crystal & symmetry & case & functional & calculated band gap [eV] & expt. \\
\hline
ScB$_2$ (scandium diboride) & P6/mmm, no. 191 & lattice fixed to that of YB$_2$ & DFT-PBEsol & 0.00 & unstrained ScB2 (P6/mmm): band gap = 0 eV (a metal, no gap) \\
Ca$_3$PbS$_4$ & Pm-3m, no. 221 & - & rev-vdW-DF2 & 1.12 & - \\
Na2HF & P4/mmm & - & DFT-PBEsol & 3.43 & - \\
LiF (lithium fluoride) & Fm-3m, no. 225 & (111)-plane biaxial strain: +2%, cell clamped out of plane & GW (G₀W₀@LDA) & 13.60 & unstrained LiF (rock salt, Fm-3m): band gap = 13.7 eV (mostly low-temperature values) \\
ordered Cd$_{0.5}$Hg$_{0.5}$S & R3m, no. 160 & - & HSE03 & 0.96 & - \\
HfSiC$_2$ & R3m, no. 160 & (0001) biaxial strain, ε = +1.2% & DFT-PBEsol & 1.22 & - \\
hexagonal diamond silicon & P6$_3$/mmc, no. 194 & uniaxial strain ∥ [11-20]: +1% & PW91 & 0.40 & unstrained Si (4-layer polytype, P63/mmc): band gap = 1.2 eV (optical transmission) \\
Sr$_4$SeO$_3$ & Pm-3m, no. 221 & - & HSE06@PBE & 4.08 & - \\
zinc-blende MgSe & F-43m & - & HSE06@PBE & 3.56 & band gap = 4.05 eV (zinc blende, 300 K) \\
AgInSe2 & R-3m & on the lattice of NaInSe2 & DFT-PBEsol & 0.00 & unstrained AgInSe2 (I-42d): band gap = 1.18 eV \\
zinc-blende gallium(III) phosphide & F-43m, no. 216 & - & HSE06@PBE & 2.26 & band gap = 2.26 eV (zinc blende, indirect) \\
2H-aluminum nitride & - & 5 GPa & WC & 4.40 & AlN (P63mc) at ambient pressure: band gap = 6.3 eV (direct) \\
AlTiCN & R3m, no. 160 & lattice fixed to that of AlZrCN & hybrid DFT (HSE06) & 0.98 & - \\
ZrScN$_2$ & P4/mmm, no. 123 & - & DFT-PBE & 0.00 & - \\
ZrPtGe & F-43m & -1% uniaxial strain along [110] & HSE06@PBE & 1.35 & - \\
zinc-blende boron phosphide & F-43m, no. 216 & - & hybrid DFT (HSE06) & 2.04 & band gap = 2.0 eV (300 K) \\